[DFT-PBEsol] orthorhombic Rb₄PdPtH₄ (Cmmm): V/N = 22.6 Å³ per atom
[SG4] trigonal Pb₃Sn₃S₂Se₄ (P3̄m1), uniaxially strained by +0.75% along [11̄00]: V/N = 26.2 Å³ per atom
[r2SCAN+D3(BJ)] tetragonal LaYO₂H₂ (P4̄m2), periodic 2/2 multilayer: V/N = 13.6 Å³ per atom
[PET-OMAD-S (machine-learned potential)] orthorhombic Ca₂MgSbAs (Cmc2₁): V/N = 26.3 Å³ per atom
[r2SCAN+D3(BJ)] rhombohedral platinum (R3̄m): V/N = 15.1 Å³ per atom; vs experiment: Pt (Fm-3m): volume 15.09 Å³/atom (diffraction)
[r2SCAN+D3(BJ)-ATM] tetragonal Nb₂Ag (I4/mcm): V/N = 18.1 Å³ per atom
[EAM (force field)] tetragonal PdAg₃ (I4/mmm): V/N = 16.3 Å³ per atom
[PET-OMat-S (machine-learned potential)] monoclinic molybdenum monocarbide (P2₁/m): V/N = 11.3 Å³ per atom
[PET-OMat-S (machine-learned potential)] monoclinic InGa₃As₃Sb (Pm): V/N = 26.9 Å³ per atom
[DFT-r2SCAN] orthorhombic Al₄AsSb₃ (Pmm2): V/N = 27.7 Å³ per atom
[mBEEF] tetragonal TaSi (I4₁/amd): V/N = 15.0 Å³ per atom
[DFT-PBEsol] rhombohedral Cu₃S₂Se (R3m): V/N = 17.7 Å³ per atom
[DFT (LDA)] Sr2H4SeS3 (Cm): V/N = 20.3 Å³ per atom
[PET-OMAD-S (machine-learned potential)] Cu3ScAl2O6 (C2/m): V/N = 10.7 Å³ per atom
[DFT-PBEsol] tetragonal BaSrBiF (P4/nmm): V/N = 31.7 Å³ per atom
[PET-OMat-S+D3(BJ) (machine-learned potential)] rhombohedral YWN₃ (R3c): V/N = 12.1 Å³ per atom
[DFT-r2SCAN] tetragonal CaLa₂PtO (P4/mmm): V/N = 22.9 Å³ per atom
[MACE-MPA-0 (machine-learned potential)] tetragonal MnW₅Si₂ (P4̄m2): V/N = 14.5 Å³ per atom
[PET-MAD-S 1.6 (machine-learned potential)] trigonal YAlWO₆ (P312): V/N = 11.7 Å³ per atom
[r2SCAN+D3(BJ)] rhombohedral CuSiTe₃ (R3̄): V/N = 25.4 Å³ per atom
[AM05] tetragonal Sc₆Au₄AlIn (I4/mmm): V/N = 19.3 Å³ per atom
[DFT (LDA)] tetragonal BaMgPt₂Al (I4̄m2): V/N = 20.7 Å³ per atom
[DFT-r2SCAN] orthorhombic TaAlSn (Imma): V/N = 22.6 Å³ per atom
[MS-PBEl] orthorhombic ZrAsSe (Immm): V/N = 20.6 Å³ per atom